{"formula": "ordered Hf0.5Ti0.5O2", "sg": "Pc", "xc": "SevenNet-0 (machine-learned potential)", "volume [Å³ per atom]": 11}
{"formula": "ordered Hf0.5Ti0.5NbSi2", "sg": "Pm", "case": "+1.5% biaxial strain in the (100) plane, other dimensions held", "xc": "rev-vdW-DF2", "density of states within about 0.2 eV of the Fermi level [states/eV per atom]": 0.517}
{"formula": "HfTi3O8", "sg": "C2/m", "xc": "GFN1-xTB (tight binding)", "volume [Å³ per atom]": 10}
{"formula": "O3 Pb1 Sr1", "sg": "Pm-3m", "xc": "DFT (PBEsol)", "remark": "doubtful", "density of states within about 0.2 eV of the Fermi level [states/eV per atom]": 0.083}
{"formula": "tetragonal LaC2", "sg": "I4/mmm", "experiment": "volume 16.95 Å³/atom (diffraction)", "xc": "DFT (PBEsol)", "volume [Å³ per atom]": 16}
{"formula": "Cl1 Y1", "case": "2D form", "xc": "WC", "work function [eV]": 4.6}
{"formula": "Al1 Mg1 O4 Sc1", "sg": "R3m", "case": "-0.8% uniaxial strain along [11-20]", "xc": "DFT (PBE)", "energy relative to the unstrained cell [meV/atom]": 0.436, "uniaxial stress, positive in tension [GPa]": -1.570}
{"formula": "ordered Sn0.2Si0.8C", "sg": "I-4m2", "case": "-1.5% biaxial strain in the (001) plane", "xc": "PBE0", "calculated smallest direct gap [eV]": 2.894}
{"formula": "Li3Ge", "sg": "Fm-3m", "case": "on the lattice of Li3Pb", "xc": "DFT (PBE)", "elastic constant C44 [GPa]": 23.45, "Poisson's ratio (Hill average)": 0.120}
{"formula": "In4Al2N5P", "sg": "P3m1", "case": "on the lattice of Ga4Al2N5P", "xc": "DFT (LDA)", "density of states within about 0.4 eV of the Fermi level [states/eV per atom]": 0.039}
{"formula": "rhombohedral Al4C3", "sg": "R-3m", "case": "+4.5% biaxial strain in the (11-20) plane", "experiment": "unstrained Al4C3 (R-3m): volume 11.42 Å³/atom (diffraction)", "xc": "MACE-MPA-0+D3(BJ) (machine-learned potential)", "volume [Å³ per atom]": 12}
{"formula": "tausonite (SrTiO3)", "experiment": "band gap 3.2 eV (298 K)", "xc": "GW (G0W0@PBE)", "calculated band gap [eV]": 3.2}
{"formula": "Mn3Ga", "sg": "Pm-3n", "experiment": "Mn3Ga (I4/mmm): ordered moment 3 μB (powder, for Mn, neutron diffraction)", "xc": "DFT (PBE)", "remark": "not the ground state; doubtful", "density of states within about 0.2 eV of the Fermi level [states/eV per atom]": 1.412, "spin polarisation near the Fermi level [%]": 31.20, "largest spin moment on one atom [μB]": 0.372}
{"formula": "Bi1 O6 Pb2 Ta1", "sg": "I4/m", "xc": "SevenNet-0 (machine-learned potential)", "remark": "without LO-TO splitting", "highest zone-center phonon [cm⁻¹]": 714}
{"formula": "Sc2FeBiO6", "sg": "R3", "xc": "MACE-MPA-0 (machine-learned potential)", "remark": "without LO-TO splitting", "highest zone-center phonon [cm⁻¹]": 595}
{"formula": "ordered Cd0.5Hg0.5S0.75Se0.25", "sg": "P3m1", "case": "+2% biaxial strain in the (10-10) plane", "xc": "DFT (r2SCAN)", "calculated smallest direct gap [eV]": 0.243}
{"formula": "ordered In0.5Al0.5N", "sg": "P-6m2", "case": "at 16 GPa", "xc": "DFT (r2SCAN)", "volume [Å³ per atom]": 12}
{"formula": "Hf2 K1 La1 O6", "sg": "P4/mmm", "xc": "DFT (PBE)", "bulk modulus [GPa]": 165}
{"formula": "In5 Sn1", "sg": "C2/m", "case": "+0.75% biaxial strain in the (010) plane", "xc": "DFT (PBEsol)", "longest distance from In to its first shell of neighbours [Å]": 3.464, "strain normal to the (010) plane [%]": -0.909}
{"formula": "Ge1 Si1 W1", "sg": "I4mm", "xc": "DFT (PBE)", "density of states within about 0.2 eV of the Fermi level [states/eV per atom]": 0.154, "mean Fermi velocity [10⁵ m/s]": 5.046}
{"formula": "Co4 Hf1 Mo1", "sg": "F-43m", "xc": "DFT (PBEsol)", "volume [Å³ per atom]": 12}
{"formula": "Ge2 Hf1 O6 Sn1", "sg": "I4/m", "xc": "DFT (PBEsol)", "density [g/cm³]": 7.139, "mean distance to the nearest neighbour [Å]": 2.118, "lattice constant a [Å]": 5.570, "lattice constant c [Å]": 8.075, "mean distance from the Ge site to its 12 nearest neighbours [Å]": 2.831}
{"formula": "Cr1 Nb3 S6", "sg": "P6322", "case": "+1.5% biaxial strain in the (10-10) plane", "experiment": "unstrained Cr1 Nb3 S6 (sqrt3 x sqrt3 Cr-intercalated 2H-NbS2, P6322): saturation moment per atom 0.268 μB (single crystal, 2 K, M(H) magnetometry)", "xc": "DFT (PBEsol)", "remark": "doubtful", "magnetic moment [μB per atom]": 0.3}
{"formula": "ordered PbHf0.5Ti0.5O3", "sg": "I4/m", "case": "-1.6% biaxial strain in the (001) plane", "xc": "PET-MAD-S 1.6+D3(BJ) (machine-learned potential)", "volume [Å³ per atom]": 13}
{"formula": "In1 Mo2 Te8 Zr2", "sg": "Imm2", "case": "+1% biaxial strain in the (001) plane, other dimensions held", "xc": "DFT (PBE)", "density of states within about 0.4 eV of the Fermi level [states/eV per atom]": 0.361, "spin polarisation near the Fermi level [%]": -6.23, "largest spin moment on one atom [μB]": 0.167, "energy relative to the unstrained cell [meV/atom]": 1.591, "mean in-plane stress, positive in tension [GPa]": 1.003}
{"formula": "F1 Sc1 Te3 Zn2", "sg": "P-6m2", "xc": "DFT (PBE)", "remark": "doubtful: it includes the strain energy of another functional's geometry", "formation energy [eV per atom]": -1.0}
{"formula": "Nb1 O8 Ti3", "sg": "C2/m", "case": "+2.4% biaxial strain in the (100) plane", "xc": "DFT (r2SCAN)", "energy relative to the unstrained cell [meV/atom]": 12.01, "mean in-plane stress, positive in tension [GPa]": 7.686}
{"formula": "Cs2AgYF6", "sg": "Fm-3m", "xc": "DFT (PBEsol)", "shear modulus (Hill average) [GPa]": 11.06, "Young's modulus (Hill average) [GPa]": 30.59, "elastic constant C11 [GPa]": 58.66, "elastic constant C12 [GPa]": 35.67, "elastic constant C44 [GPa]": 10.78}
{"formula": "Br1 P1 Ta4", "sg": "P4mm", "xc": "DFT (PBE)", "volume [Å³ per atom]": 20}
{"formula": "cubic LaAlO3", "sg": "Pm-3m", "case": "+2.4% biaxial strain in the (111) plane", "experiment": "unstrained LaAlO3 (perovskite, R-3c): band gap 5.6 eV", "xc": "DFT (PBE)", "calculated smallest direct gap [eV]": 3.432}
{"formula": "ordered In0.5Ga0.5Te", "sg": "I222", "case": "-1% biaxial strain in the (010) plane", "xc": "DFT (PBEsol)", "volume [Å³ per atom]": 28}
{"formula": "Br1 Mn2 P1", "sg": "R-3m", "xc": "SevenNet-0 (machine-learned potential)", "remark": "not the ground state; without LO-TO splitting", "highest zone-center phonon [cm⁻¹]": 300}